Crystal	Space group	Case	Functional	Result	experiment
ordered CdTe0.25Se0.75	Pmm2, #25	gap: HSE06, wavelength: 589, thickness: 500	r²SCAN with independent particles and HSE06's gap, at long wavelengths	long-wave refractive index by independent particles 2.55; long-wave birefringence by independent particles 0.001	-
Pb3GeO5	P21, #4	-	HSEsol	theoretical band gap 3.26 eV	-
BaP8	P-1, #2	-	diffusion Monte Carlo on cohesion (with LDA's fixed nodes, against r²SCAN)	correction by diffusion Monte Carlo to the cohesive energy -0.09 eV per atom	-
La3MnBi5	P63/mcm, #193	-	DFT (r2SCAN)	volume 30.3 Å³ per atom	volume 29.46 Å³/atom (193 K, diffraction)